We ran HSE06 on a (100) slab of Mg₄Pt₂Ga₃ (#12) (t_film = 13.6 Å) and found that its theoretical band gap E_g is 0.00 eV.
When a (112̄0) slab of Ni₂Sn (#194) (t_film = 8.5 Å) is calculated with HSE06, the theoretical band gap E_g is 0.00 eV.
When a (100) slab of Pd₅Ag₄ (#139) (t_film = 16.8 Å) is calculated with LDA, the theoretical band gap E_g is 0.00 eV.
We ran LDA on a (112̄0) slab of In₂AlN₃ (#164) (t_film = 6.3 Å) and found that its theoretical band gap E_g is 0.00 eV.
When a (010) slab of Ag₃MnF₇ (#8) (t_film = 10.6 Å) is calculated with HSE03, the theoretical band gap E_g is 2.05 eV.
When Al₄Ga₂AsP₅ (#1) is calculated with HSE06, the theoretical band gap E_g is 2.41 eV.
We ran HISS on a (100) slab of Sn₂Te₅ (#12) (t_film = 5.8 Å) and found that its theoretical band gap E_g is 1.72 eV.
When a (311) slab of cuprite cuprous oxide (t_film = 6.4 Å) is calculated with vdW-DF, the theoretical band gap E_g is 0.66 eV. In the lab, bulk Cu2O (Pn-3m) shows a band gap of 2.2 eV (0 K).
We ran HISS+SOC on a (010) slab of lithium orthotantalate (#12) (t_film = 6.1 Å) and found that its theoretical band gap E_g is 6.86 eV. In experiments on bulk Li3TaO4 (alloy, Fm-3m), the band gap is 4.65 eV.
When a (112̄0) slab of In₅N₄P (#160) (t_film = 5.4 Å) is calculated with r2SCAN+D4+SOC, the theoretical band gap E_g is 0.60 eV.
We ran LDA on an ultrathin sheet of MgSn₇O₈ (#38) (1L) and found that its theoretical band gap E_g is 2.74 eV.
We ran r2SCAN0 on MgGa₂HfO₆ (#146) and found that its theoretical band gap E_g is 6.64 eV.
We ran PBEsol+SOC on BaAg₂SiSe₂Te₂ (#42) and found that its theoretical band gap E_g is 0.25 eV.
When In₄TaNb₃O₁₆ (#5) is calculated with HSE06, the theoretical band gap E_g is 4.58 eV.
We ran LDA on a (100) slab of KTlS (#11) (t_film = 22.2 Å) and found that its theoretical band gap E_g is 1.39 eV.
We ran HSE06 on copper indium telluride (#31) (remark: doubtful) and found that its theoretical band gap E_g is 0.34 eV. Measurements on CuInTe2 (chalcopyrite, I-42d) find a band gap of 0.95 eV (298 K).
We ran HSE06 on a (001) slab of ThPt₂ (#139) (t_film = 7.2 Å) and found that its theoretical band gap E_g is 0.00 eV. Experimentally, bulk ThPt2 (I4/mmm) has a band gap of 0 eV (metallic, no gap).
We ran HSE06 on HgSb₂ (#141) and found that its theoretical band gap E_g is 0.00 eV.
When SrCaAs₂P₄ (#1) is calculated with SOGGA11-X, the theoretical band gap E_g is 2.71 eV.
When a (112̄0) slab of Ni₃AuSn₆ (#166) (t_film = 8.5 Å) is calculated with r2SCAN+rVV10, the theoretical band gap E_g is 0.00 eV.
When Ba₂SiSe₃S₂ (#8) is calculated with HSE06, the theoretical band gap E_g is 1.95 eV.
When a (010) slab of Sn₅Se₄ (#14) (t_film = 8.5 Å) is calculated with HSE06, the theoretical band gap E_g is 0.00 eV.
We ran HSE06 on a (100) slab of LaPtRhGe₂ (#129) (t_film = 4.3 Å) and found that its theoretical band gap E_g is 0.00 eV.
We ran optPBE-vdW on Sc5Pd4Zn (P4/mmm) and found that its theoretical band gap E_g is 0.00 eV.
When ScRuPtSn (#119) is calculated with HISS, the theoretical band gap E_g is 0.00 eV.
We ran HSE06 on Sr₂Hg₃Al (#187) and found that its theoretical band gap E_g is 0.00 eV.
We ran HSEsol on the (10-10) surface of Zr3Mn3Ge2Si (P-62m) (11.3 Å film) and found that its theoretical band gap E_g is 0.00 eV.
When a slab cut parallel to the (110) plane of SrCaSn (slab thickness of about 11 Å) is calculated with N12-SX, the theoretical band gap E_g is 0.79 eV.
When a (112̄0) slab of CrTiHfN₃ (#156) (t_film = 9.2 Å) is calculated with HSE03 (remark: not the ground state), the theoretical band gap E_g is 0.00 eV.
We ran HSE06 on the (010) surface of CuSbSe (Pnma) (6.1 Å film) and found that its theoretical band gap E_g is 1.16 eV.
We ran LDA on an ultrathin sheet of TeAsCl (#156) (3-layer-thick film) and found that its theoretical band gap E_g is 0.00 eV.
We ran HSE06 on a (100) slab of Mg₂Ga₂Al₃ (#12) (t_film = 9.5 Å) and found that its theoretical band gap E_g is 0.00 eV.